[EAM (force field)] AgCuAl3 (space group P-3m1): volume per atom = 17.5 Å3/atom
[SevenNet-l3i5 (machine-learned potential)] ZrCrMo5P4 (space group Amm2): volume per atom = 14.8 Å3/atom
[PBEsol] Mg2MnGaN4 (space group Pmn2_1): volume per atom = 11.7 Å3/atom
[HISS] SrPdP (space group Amm2): volume per atom = 21.9 Å3/atom
[TM] TiRhSi (space group Pnma): volume per atom = 14.2 Å3/atom
[PBEsol] Ti4Mo (space group I4/m): volume per atom = 16.2 Å3/atom
[r2SCAN] Ba2TlPCl2 (space group P-6m2): volume per atom = 34.8 Å3/atom
[r2SCAN] YScAl2 (space group P4/mmm): volume per atom = 21.3 Å3/atom
[r2SCAN] ordered Rh2Al1.5Ga0.5Ge (space group Cm): volume per atom = 15.4 Å3/atom
[SevenNet-0 (machine-learned potential)] Co4Ni4Cu5Ru (space group Pm): volume per atom = 11.5 Å3/atom
[r2SCAN] Ir2Al8Ge (space group C2/m): volume per atom = 15.5 Å3/atom
[HSE06] MgCd2Cu (space group Fmmm): volume per atom = 18.4 Å3/atom
[PBEsol] rock-salt lead polonide: volume per atom = 35.5 Å3/atom; vs experimental value: volume 35.77 Å³/atom (diffraction)
[r2SCAN] La2C2N4ClF (space group Pm): volume per atom = 15.3 Å3/atom
[rev-vdW-DF2] TaNb3Se8 (space group Imm2): volume per atom = 22.1 Å3/atom
[MACE-MPA-0+D3(BJ) (machine-learned potential)] ordered In0.1Ga0.1Al0.8As0.8Sb0.2 (space group Pm): volume per atom = 24.3 Å3/atom
[HSE06] LaThPt4Si4 (space group Cmmm): volume per atom = 18.0 Å3/atom
[r2SCAN] iridium diphosphide (space group P2_1/c): volume per atom = 15.3 Å3/atom
[PET-MAD-S 1.6 (machine-learned potential)] Pb2HgSnTeSe3 (space group Pm): volume per atom = 29.3 Å3/atom
[r2SCAN] Pb2Si (space group Fm-3m): volume per atom = 29.6 Å3/atom
[r2SCAN] TaNb2Mo5C8 (space group Pm): volume per atom = 10.8 Å3/atom
[PET-OMat-S (machine-learned potential)] HP-LaPdSn: volume per atom = 24.3 Å3/atom
[LDA] Hf3ZrS8 (space group R-3m): volume per atom = 21.5 Å3/atom
[rev-vdW-DF2] HfTaV2S8 (space group P2/m): volume per atom = 18.8 Å3/atom
[PBEsol] Ca3In2As4 (space group C2/m): volume per atom = 27.2 Å3/atom
[r2SCAN] ScZr5N6 (space group C2/m): volume per atom = 11.9 Å3/atom
[HSE06] RbICl (space group Cmcm): volume per atom = 48.3 Å3/atom
[PET-OMat-S (machine-learned potential)] CoPt2Ni (space group Pmm2): volume per atom = 13.5 Å3/atom
[PET-OMat-S (machine-learned potential)] Fe2Ir3Zn (space group P4/mmm): volume per atom = 13.1 Å3/atom
[PBEsol] CaBi (space group P6_3/mmc): volume per atom = 33.7 Å3/atom
[MACE-MPA-0 (machine-learned potential)] WMo2CrC4 (space group Imm2): volume per atom = 9.9 Å3/atom
[r2SCAN] Ta2NbIn2Se6 (space group R32): volume per atom = 23.9 Å3/atom